Relaxed structures from a DFT study of Ce on Pb's site in PbTiO3 (P4mm)

They can include metastable forms and reference structures, such as a clean host or a free molecule. Learned potentials proposed many of the starting structures, and made any amorphous part.

A periodic cell (CeO36Pb11Ti12, charge +1, net moment 1 μB), relaxed in DD-RSH-CAM:
60
Lattice="7.6846 -3.8423 4.4826 3.8423 7.6846 -4.4826 -3.8423 7.6846 4.4826" pbc="T T T"
Ce 3.845 7.681 -4.354
O 3.842 5.778 -2.801
Ti 5.762 5.758 -2.305
O 1.745 1.734 -0.667
O 1.919 5.778 -0.603
O 5.746 5.756 -0.598
O 1.925 9.6 -0.615
Pb 0.018 7.695 0.14
Pb 7.689 7.686 0.146
Pb 7.68 3.834 0.157
Pb 0.007 3.864 0.173
Pb 3.861 3.863 0.188
Pb 3.837 7.692 0.161
Pb -0.007 11.513 0.173
Pb 3.828 11.516 0.165
O 1.891 -0.007 1.674
O 5.796 -0.012 1.685
O 0.001 1.901 1.674
O 3.837 1.9 1.704
O 7.706 1.933 1.676
O 1.914 3.839 1.712
O 5.756 3.839 1.683
O 9.639 3.84 1.66
O 7.707 5.746 1.671
O -0.007 5.782 1.714
O 3.849 5.76 1.697
O 1.937 7.697 1.703
O 5.791 7.699 1.69
O -0.008 9.591 1.721
O 3.858 9.635 1.703
O 1.907 11.537 1.696
Ti 5.78 1.912 2.139
Ti 5.782 5.775 2.135
Ti 5.798 9.634 2.079
Ti 1.919 1.919 2.167
Ti 9.61 1.916 2.174
Ti 1.917 5.78 2.157
Ti 9.612 5.77 2.162
Ti 1.917 9.607 2.168
O 5.954 -2.101 3.793
O 5.802 1.907 3.844
O 5.802 5.774 3.841
O -2.099 5.945 3.803
O 5.97 9.795 3.783
O 1.905 1.901 3.873
O 1.932 5.801 3.865
O 1.925 9.601 3.875
Pb 3.864 3.854 4.508
Pb 0.014 7.685 4.649
Pb 3.834 7.679 4.625
O 3.854 1.934 6.052
O 1.951 3.849 6.059
O 5.735 3.845 6.087
O 3.853 5.751 6.068
O 5.766 0.001 6.184
O 0.003 5.76 6.197
O 5.766 7.683 6.197
Ti 5.747 1.954 6.581
Ti 1.953 5.738 6.572
Ti 5.748 5.74 6.594

A periodic cell (CeO36Pb11Ti12), relaxed in DD-RSH-CAM with forces of up to 0.13 eV/Å left:
60
Lattice="7.6846 -3.8423 4.4826 3.8423 7.6846 -4.4826 -3.8423 7.6846 4.4826" pbc="T T T"
Ce 3.833 7.682 -4.219
O 3.827 5.788 -2.815
Ti 5.751 5.766 -2.32
O 1.645 1.666 -0.653
O 1.908 5.792 -0.601
O 5.73 5.769 -0.596
O 1.915 9.605 -0.61
Pb 7.65 3.846 0.144
Pb 0.005 7.7 0.138
Pb 7.669 7.703 0.145
Pb -0.015 3.903 0.168
Pb 3.851 3.888 0.185
Pb 3.834 7.712 0.184
Pb -0.026 11.491 0.175
Pb 3.821 11.509 0.166
O 1.888 -0.002 1.665
O 5.786 -0.019 1.687
O -0.017 1.91 1.654
O 3.835 1.913 1.68
O 7.689 1.935 1.658
O 9.623 3.849 1.659
O 1.903 3.858 1.691
O 5.747 3.854 1.669
O -0.032 5.797 1.722
O 3.84 5.776 1.688
O 7.689 5.764 1.653
O 1.925 7.707 1.695
O 5.787 7.724 1.699
O -0.032 9.589 1.733
O 3.856 9.646 1.718
O 1.893 11.531 1.687
Ti 1.905 1.923 2.14
Ti 5.77 1.918 2.119
Ti 1.899 5.788 2.141
Ti 5.776 5.791 2.118
Ti 5.811 9.666 2.087
Ti 9.594 1.92 2.161
Ti 9.597 5.778 2.151
Ti 1.904 9.615 2.165
O 6.011 -2.165 3.81
O 5.79 1.915 3.834
O 5.797 5.782 3.833
O -2.193 6.015 3.815
O 6.038 9.879 3.801
O 1.886 1.905 3.862
O 1.921 5.807 3.857
O 1.916 9.608 3.881
Pb 3.853 3.857 4.481
Pb 0.024 7.68 4.645
Pb 3.82 7.674 4.63
O 3.841 1.946 6.021
O 1.937 3.851 6.029
O 3.837 5.749 6.039
O 5.723 3.85 6.054
O 5.746 0.03 6.185
O 0.005 5.755 6.201
O 5.743 7.669 6.207
Ti 5.711 1.976 6.582
Ti 1.954 5.72 6.574
Ti 5.71 5.723 6.598

A periodic cell (CeO36Pb11Ti12, net moment 2 μB), relaxed in DD-RSH-CAM with forces of up to 0.13 eV/Å left:
60
Lattice="7.6846 -3.8423 4.4826 3.8423 7.6846 -4.4826 -3.8423 7.6846 4.4826" pbc="T T T"
Ce 3.841 7.68 -4.364
O 3.837 5.784 -2.81
Ti 5.761 5.762 -2.312
O 1.733 1.736 -0.657
O 1.914 5.772 -0.602
O 5.745 5.753 -0.596
O 1.92 9.601 -0.614
Pb 7.683 3.834 0.151
Pb -0.003 3.866 0.173
Pb 3.855 3.861 0.184
Pb 0.01 7.694 0.152
Pb 3.833 7.694 0.169
Pb 7.683 7.682 0.152
Pb -0.012 11.506 0.177
Pb 3.826 11.515 0.174
O 1.905 -0.005 1.685
O 5.79 -0.005 1.677
O -0.005 1.897 1.665
O 3.832 1.906 1.698
O 7.702 1.934 1.674
O 1.91 3.833 1.707
O 5.752 3.839 1.676
O 9.614 3.842 1.675
O 7.7 5.745 1.67
O -0.009 5.774 1.711
O 3.843 5.754 1.691
O 1.93 7.692 1.702
O 5.785 7.691 1.684
O -0.009 9.594 1.719
O 3.847 9.63 1.698
O 1.902 11.54 1.696
Ti 5.775 1.913 2.129
Ti 5.776 5.774 2.129
Ti 5.794 9.634 2.079
Ti 1.914 1.915 2.158
Ti 9.606 1.919 2.167
Ti 1.91 5.777 2.152
Ti 9.605 5.763 2.155
Ti 1.914 9.607 2.165
O 5.951 -2.093 3.802
O 5.794 1.908 3.841
O 5.794 5.772 3.843
O -2.109 5.937 3.815
O 5.97 9.794 3.797
O 1.903 1.904 3.872
O 1.927 5.8 3.869
O 1.923 9.602 3.883
Pb 3.859 3.852 4.521
Pb 3.829 7.679 4.628
Pb 0.009 7.683 4.65
O 3.85 1.933 6.057
O 1.94 3.849 6.065
O 5.736 3.845 6.092
O 3.85 5.753 6.071
O 5.761 -0.006 6.177
O -0.007 5.763 6.193
O 5.762 7.692 6.193
Ti 5.74 1.947 6.58
Ti 1.948 5.739 6.568
Ti 5.743 5.741 6.592
